First-principles data

A sheet of MgO2Sn (isotropic in-plane strain of -2%) was studied in DFT (r2SCAN), where its average distance from each atom to its closest neighbor equals 2.008 Å, its thickness t measured between outermost atomic centres equals 6.953 Å and its shortest O–neighbor distance in the first coordination shell equals 1.943 Å.
Within EAM (force field), NiAl2 [C2/m] (-1.5% biaxial strain in the (001) plane) is found to have an E(ε) − E(0) of 3.859 meV per atom and a mean in-plane stress σ∥ (positive = tensile) of -2.690 GPa.
A sheet of cobalt dichloride was studied in LAK, where its total magnetic moment per atom equals 1.00 μ_B/atom.
stishovite (SiO2) [P42/mnm] was studied in DFT-PBE, where its incompressibility equals 268 GPa. In experiments on it, the bulk modulus is 316 GPa (stishovite, adiabatic).
Within DFT-PBEsol, Co2RuSi6 [#164] (biaxially strained by -1% in the (11-20) plane) is found to have an average DOS within approximately ±0.2 eV of the Fermi level of 0.354 states/eV per atom and a mean in-plane stress σ∥ (positive = tensile) of -2.737 GPa.
Within SevenNet-l3i5 (machine-learned potential), Ag2Au3In2Sn3 [#6] is found to have a formation energy from the elements of -0.06 eV per atom.
Within HSE06@PBE, anatase hafnium dioxide [#141] is found to have a calculated E_gap of 6.28 eV. In experiments on HfO2 (phase not stated), the band gap is 5.6 eV.
InGaSe2 [I222] (+1% uniaxial strain along [010]) was studied in DFT-PBEsol, where its volume equals 24.6 A^3/atom.
CaF2-type cobalt disilicide (at 6 GPa) was studied in GFN1-xTB (tight binding), where its volume equals 13.2 A^3/atom. In the lab, CoSi2 (Fm-3m) at ambient pressure shows a volume of 12.87 Å³/atom (diffraction).
HgMo4Pb [#12] (at 12 GPa) was studied in DFT-PBEsol, where its N(EF) equals 0.686 states/eV per atom.
I6Na2Pd [#139] was studied in DFT-PBE, where its formation energy from the elements equals -0.66 eV per atom.
Within DFT-PBEsol, aluminium tantalate [#13] (remark: without LO-TO splitting) is found to have a maximum zone-center phonon frequency (no LO-TO splitting) of 845 cm⁻¹.